DFT results

We ran r2SCAN on ZnLi2BrCl3 [Cm] and found that its mean electronic relative permittivity is 2.671 and its long-wavelength refractive index (mean over directions) is 1.634.

We ran r2SCAN on NiFe2V [P4/mmm] (at 2.5 GPa) (remark: doubtful) and found that its lowest optical phonon at the zone centre (negative if imaginary) is 210.2 cm⁻¹.

When PbSc [P21/m] is calculated with r2SCAN, the volume is 25 Å³ per atom.

We ran PBEsol on GaIn2Sc3N6 [P2/m] and found that its bulk modulus is 198 GPa.

When Mg2CdSc6Hg3 [Cmmm] (on the lattice of Mg2CdSc6Zn3) is calculated with r2SCAN, the theoretical band gap is 0.0 eV.

When B2 VFe (-3% biaxial strain in the (001) plane) is calculated with r2SCAN (remark: doubtful), the lowest optical phonon at the zone centre (negative if imaginary) is 214.1 cm⁻¹.

We ran rev-vdW-DF2 on GaZn2PdBa [Imm2] (at 2 GPa) and found that its volume is 21 Å³ per atom.

We ran SOGGA11 on ordered Mg0.5Hg0.5Se [P3m1] (remark: without LO-TO splitting) and found that its top optical phonon is 298 cm⁻¹.

We ran PBEsol on delta-Al3Pd2 (-1% biaxial strain in the (11-20) plane) (remark: without LO-TO splitting) and found that its top optical phonon is 352 cm⁻¹.

When CdNi4Yb [F-43m] is calculated with r²SCAN+SOC, the density of states within about 0.2 eV of the Fermi level is 2.851 states/eV per atom.

We ran PBEsol on monoclinic NbAlO4 [C2/m] (-1% biaxial strain in the (001) plane) and found that its static permittivity is 12. As measured, unstrained NbAlO4 (C2/m) has a static permittivity of 12 (ceramic, microwave frequency).

We ran LDA on MgCa2O3 [P-3m1] (remark: without LO-TO splitting) and found that its top optical phonon is 574 cm⁻¹.

We ran PBEsol on HgSnCs2Cl6 [R-3] (on the lattice of Cs2SnHgBr6) and found that its mean distance to the nearest neighbour is 3.004 Å and its mean distance from the Cl site to its 2 nearest neighbours is 2.816 Å.

We ran HSE06 on Sn2Mg2Se3Te [Cm] (-2% biaxial strain in the (100) plane) and found that its theoretical band gap is 0.6 eV.

We ran r2SCAN on GeSi5 [C2/m] and found that its mean distance from the Ge site to its 4 nearest neighbours is 2.396 Å.

When SnGaCu [F-43m] is calculated with r²SCAN+rVV10, the energy of formation is 0.0 eV per atom.

When InB3Sb2As2 [Amm2] (-3% biaxial strain in the (001) plane) is calculated with MACE-MPA-0 (machine-learned potential) (remark: without LO-TO splitting), the top optical phonon is 476 cm⁻¹.

We ran HSE06 on Sn2SiGeO8 [I-4m2] and found that its theoretical smallest direct gap is 3.673 eV.

We ran PET-OMat-S (machine-learned potential) on HfZr3N4Se2 [Cm] and found that its transverse speed of sound in a polycrystal is 3.363 km/s and its elastic Debye temperature is 447.4 K.

We ran HISS+SOC on Au2MgO4 [I41/a] and found that its theoretical smallest direct gap is 3.790 eV and its hole mass (harmonic mean over directions) is 0.694 m_e.

When wurtzite GaAs [P63mc] (+3% biaxial strain in the (11-20) plane, other dimensions held) is calculated with GFN1-xTB (tight binding) (remark: without LO-TO splitting), the top optical phonon is 200 cm⁻¹. In the lab, GaAs (P63mc) shows a highest zone-centre phonon of 267 cm⁻¹ (nanostructure, Raman scattering at room temperature).

When YC [Cmcm] (on the lattice of YB) is calculated with HSE06 (remark: without LO-TO splitting), the top optical phonon is 486 cm⁻¹.

We ran PBEsol+D3(BJ) on InGa2AlAsSb3 [Cm] (remark: doubtful: it includes the strain energy of another functional's geometry) and found that its energy of formation is -0.1 eV per atom.

We ran PET-OMat-S (machine-learned potential) on CdZnHgSe3 [Cc] and found that its lowest optical phonon at the zone centre (negative if imaginary) is 27.87 cm⁻¹.